{"compound": "tetragonal BeS2O7", "space_group": "P-42_1m", "method": "r2SCAN+rVV10", "mean atomic volume [Å^3/atom]": 11.6}
{"compound": "monoclinic PdTeO3", "space_group": "P2_1/m", "method": "optB88-vdW", "mean atomic volume [Å^3/atom]": 15.4}
{"compound": "trigonal RhBi2", "space_group": "P31m", "measured": "RhBi2 (P21/c): volume = 24.14 Å³/atom (diffraction)", "method": "DFT-PBEsol", "mean atomic volume [Å^3/atom]": 24.6}
{"compound": "triclinic La8Ta7SiO31F", "space_group": "P1", "method": "r2SCANh", "mean atomic volume [Å^3/atom]": 13.4}
{"compound": "monoclinic NaNbSiO5", "space_group": "P2_1/c", "method": "DFT-r2SCAN", "mean atomic volume [Å^3/atom]": 12.2}
{"compound": "trigonal Li6O2Te", "space_group": "P-31m", "method": "DFT-HSE06", "mean atomic volume [Å^3/atom]": 14.7}
{"compound": "triclinic Cs7CaTe5F23", "space_group": "P-1", "method": "r2SCAN+rVV10", "mean atomic volume [Å^3/atom]": 20.9}
{"compound": "orthorhombic Cd2ZnSe3", "space_group": "Imm2", "method": "r2SCAN+rVV10", "mean atomic volume [Å^3/atom]": 26.2}
{"compound": "rhombohedral In15Sn16SbO56", "space_group": "R-3m", "method": "DFT-r2SCAN", "mean atomic volume [Å^3/atom]": 12.2}
{"compound": "Mg4InO4N", "space_group": "I4/m", "method": "DFT-HSE06", "mean atomic volume [Å^3/atom]": 10.1}
{"compound": "Ag7Au2", "space_group": "P-31m", "method": "DFT-r2SCAN", "mean atomic volume [Å^3/atom]": 17.3}
{"compound": "orthorhombic MgRe2N4", "space_group": "Cmm2", "method": "DFT-r2SCAN", "mean atomic volume [Å^3/atom]": 10.9}
{"compound": "CeN", "space_group": "Fm-3m", "system": "no spin", "measured": "CeN (Fm-3m): volume = 15.73 Å³/atom (diffraction)", "method": "DFT-r2SCAN", "mean atomic volume [Å^3/atom]": 16.0}
{"compound": "tetragonal SrCrF4", "space_group": "I4/mcm", "measured": "volume = 14.64 Å³/atom (diffraction)", "method": "r2SCAN+rVV10", "mean atomic volume [Å^3/atom]": 14.4}
{"compound": "CsInO2", "space_group": "I-42d", "method": "DFT-HSE06", "mean atomic volume [Å^3/atom]": 21.2}
{"compound": "orthorhombic LiAl5Sb5I", "space_group": "Pmn2_1", "method": "r2SCAN+rVV10", "mean atomic volume [Å^3/atom]": 29.6}
{"compound": "tetragonal CsLi2Au4", "space_group": "P4/mmm", "method": "DFT-PBEsol", "mean atomic volume [Å^3/atom]": 21.3}
{"compound": "Li2Mo3Se4", "space_group": "R-3", "method": "DFT-r2SCAN", "mean atomic volume [Å^3/atom]": 18.9}
{"compound": "Na2Ti2SbO3(PO4)3", "space_group": "P-1", "method": "DFT-r2SCAN", "mean atomic volume [Å^3/atom]": 11.7}
{"compound": "rhombohedral Li3PtAl", "space_group": "R3m", "method": "DFT-r2SCAN", "mean atomic volume [Å^3/atom]": 14.7}
{"compound": "tetragonal NaYTiNbO6F", "space_group": "P4_122", "method": "DFT-HSE06", "mean atomic volume [Å^3/atom]": 12.1}
{"compound": "monoclinic NiMo2O7", "space_group": "P2/c", "method": "r2SCAN+U+rVV10", "mean atomic volume [Å^3/atom]": 11.1}
{"compound": "Na15In(CN2)8", "space_group": "Cm", "system": "no spin", "method": "DFT-r2SCAN", "mean atomic volume [Å^3/atom]": 13.3}
{"compound": "tetragonal LuHfN2", "space_group": "I4_1/amd", "method": "DFT-r2SCAN", "mean atomic volume [Å^3/atom]": 12.3}
{"compound": "cubic Os3Ga2Sb5", "space_group": "I-43m", "method": "r2SCAN+rVV10", "mean atomic volume [Å^3/atom]": 19.5}
{"compound": "monoclinic FePtP6", "space_group": "C2/m", "method": "DFT-r2SCAN", "mean atomic volume [Å^3/atom]": 15.4}
{"compound": "CsCuZnTe2", "space_group": "I-4m2", "method": "DFT-r2SCAN", "mean atomic volume [Å^3/atom]": 30.1}
{"compound": "triclinic Ag15Cd8InSi8Se24S8", "space_group": "P1", "method": "HSEsol", "mean atomic volume [Å^3/atom]": 24.1}
{"compound": "tetragonal CuPS3", "space_group": "P4_2/mnm", "method": "r2SCAN+rVV10", "mean atomic volume [Å^3/atom]": 20.4}
{"compound": "Ga19Sn5SbO40", "space_group": "Cm", "method": "r2SCANh", "mean atomic volume [Å^3/atom]": 11.7}
{"compound": "Ga4Sb3As", "space_group": "P-43m", "method": "r2SCAN+rVV10", "mean atomic volume [Å^3/atom]": 26.9}
{"compound": "orthorhombic GdGaTiO5", "space_group": "Pbam", "method": "r2SCAN+U", "mean atomic volume [Å^3/atom]": 11.6}